Computed values

## BaO in P4/nmm, same cell size and shape as PbO
DFT (LDA) results
remark: without LO-TO splitting
ω_max(Γ): 470 cm-1
expt.: unstrained BaO (Fm-3m): highest zone-centre phonon 146 cm⁻¹ (infrared TO mode)

## tetradymite-type Sb2SeTe2 in R-3m, +0.75% shear strain between [11-20] and [0001]
SevenNet-l3i5+D3(BJ) (machine-learned potential) results
remark: without LO-TO splitting
ω_max(Γ): 186 cm-1
expt.: unstrained Sb2SeTe2 (rhombohedral tetradymite-type, R-3m): highest zone-centre phonon 168 cm⁻¹ (300 K, polarised micro-Raman)

## TiNbC2 in P-6m2
DFT-PBE results
remark: without LO-TO splitting
ω_max(Γ): 676 cm-1

## WMoSe4 in P-6m2, -0.75% uniaxial strain along [0001]
GFN1-xTB (tight binding) results
remark: without LO-TO splitting
ω_max(Γ): 305 cm-1

## InGa2YN4 in P-42m
DFT-PBE results
remark: without LO-TO splitting
ω_max(Γ): 626 cm-1

## WNi2Al in Fm-3m, P = 4 GPa
PET-OMAD-S (machine-learned potential) results
remark: without LO-TO splitting
ω_max(Γ): 314 cm-1

## ordered Sn0.5Si0.5O2 in P6_3mc
DFT-PBE results
remark: without LO-TO splitting
ω_max(Γ): 1101 cm-1

## 1T-SnSe2 in P-3m1
PBE+D3(BJ) results
remark: without LO-TO splitting
ω_max(Γ): 241 cm-1

## ordered Ta0.5Nb0.5C in R-3m, +2.25% axial strain along [0001] at fixed cross-section
DFT-PBEsol results
remark: without LO-TO splitting
ω_max(Γ): 648 cm-1

## InAl2P3 in P3m1
DFT (LDA) results
remark: without LO-TO splitting
ω_max(Γ): 443 cm-1

## antifluorite Mg2Sn in Fm-3m
PBE+rVV10L results
remark: without LO-TO splitting
ω_max(Γ): 211 cm-1
expt.: highest zone-centre phonon 221 cm⁻¹ (antifluorite, ceramic, 300 K, Raman spectroscopy)

## GaNi2Al in Fm-3m
DFT-PBEsol results
remark: without LO-TO splitting
ω_max(Γ): 311 cm-1

## B2 TaMo, +1.5% equibiaxial strain in (111)
SevenNet-l3i5 (machine-learned potential) results
remark: without LO-TO splitting
ω_max(Γ): 165 cm-1

## BiSb3Se6 in R3m
DFT (LDA) results
remark: without LO-TO splitting
ω_max(Γ): 206 cm-1

## InSbSe3, atomically thin sheet, same cell size and shape as BiSbSe3
SevenNet-l3i5 (machine-learned potential) results
remark: without LO-TO splitting
ω_max(Γ): 197 cm-1

## WFePtNi in P4mm
PET-OMat-S (machine-learned potential) results
remark: without LO-TO splitting
ω_max(Γ): 240 cm-1